DFT results

## tantalum titanium molybdenum phosphide (Ta2TiMoP4) in Pmm2, #25
MACE-MPA-0 (machine-learned potential) results
volume: 14.9 A^3/atom

## chalcopyrite CuGaS2 in I-42d, -3% uniaxial strain along [110]
HSE06 results
volume: 18.7 A^3/atom
experiment: unstrained CuGaS2 (I-42d): volume 18.75 Å³/atom (diffraction)

## MgCd2HgS4 in I-42m, -0.5% biaxial strain in the (001) plane
mBEEF results
volume: 24.9 A^3/atom

## Sc2CS in R-3m, #166
PBEsol results
remark: doubtful
intrinsic resistivity at 300 K: 38.2 μΩ-cm

## Sn3SiGe4 in Cm, #8, at 0.5 GPa
HSE06 results
electronic DOS in a window of about ±0.2 eV centered on the Fermi energy: 0.036 states/eV per atom

## Ge2LaNbO6 in R3
HSE06 results
remark: doubtful: it includes the strain energy of another functional's geometry
ΔEf: -2.17 eV per atom

## magnesium mercury zinc telluride (Mg2HgZn2Te5) in R3m, #160, +6.75% shear strain between [0001] and [11-20]
HSE06 results
lowest ω_opt(Γ) (< 0 if imaginary): 17.50 cm^-1

## MgZn4Se3Te2 in R3m, #160
HSE06 results
volume: 26.2 A^3/atom

## ZnCN2 in R-3m, #166
HSE06+BSE results
refractive index n at 589 nm with electron-hole interaction: 2.238

## SrPd2SiAs in I4mm, #107
r2SCAN+rVV10 results
electronic DOS in a window of about ±0.2 eV centered on the Fermi energy: 0.432 states/eV per atom

## B1 SrO, -1.6% biaxial strain in the (001) plane
r2SCAN+D3(BJ)-ATM results
static relative permittivity: 16.1
experiment: unstrained SrO (cubic, Fm-3m): static permittivity 13.3

## LiRhIn2 in Fm-3m
HSE06 results
electronic DOS in a window of about ±0.2 eV centered on the Fermi energy: 0.298 states/eV per atom
mean Fermi velocity ⟨vF⟩: 11.12 10⁵ m/s

## cesium rubidium iridium sulfide (CsRb2Ir3S6) in Cm, #8, -1% biaxial strain in the (001) plane
PBEsol results
lowest ω_opt(Γ) (< 0 if imaginary): 72.48 cm^-1

## magnesium cadmium mercury sulfide (Mg3Cd2HgS6) in P3m1, #156
vdW-DF results
mh* (harmonic average over directions): 0.486 m_e

## LaIrZn in P-6m2, +0.8% uniaxial strain along [1-100]
rev-vdW-DF2 results
lowest ω_opt(Γ) (< 0 if imaginary): 60.02 cm^-1

## intermetallic CaYNi2 in P4/mmm, #123, on the lattice of CaYPt2
r2SCAN results
remark: without LO-TO splitting
highest Γ-point phonon frequency: 194 cm^-1

## ScBiSb2Te6 in R3m
rVV10 results
CBM effective mass: 0.28 m_e

## intermetallic Ca2AgAl7 in P-4m2, #115
PBEsol results
intrinsic resistivity at 300 K: 14.6 μΩ-cm

## CuAu-I GaAlAs2, at 8 GPa
SCAN+rVV10 results
volume: 20.8 A^3/atom

## SnGe4Se4Te in R3m, #160
HSE06 results
calculated direct band gap: 0.631 eV

## intermetallic YZrAl4 in F-43m, #216
PBEsol results
electronic DOS in a window of about ±0.2 eV centered on the Fermi energy: 0.371 states/eV per atom

## L21 TaFe2Al
HSE06 results
calculated band gap: 1.76 eV

## K2Na2MgZn3P4 in Fmm2, +3% uniaxial strain along [100]
MACE-MPA-0 (machine-learned potential) results
remark: without LO-TO splitting
highest Γ-point phonon frequency: 309 cm^-1

## intermetallic MoGa3 in Pm-3m, #221
PBEsol results
ΔEf: 0.11 eV per atom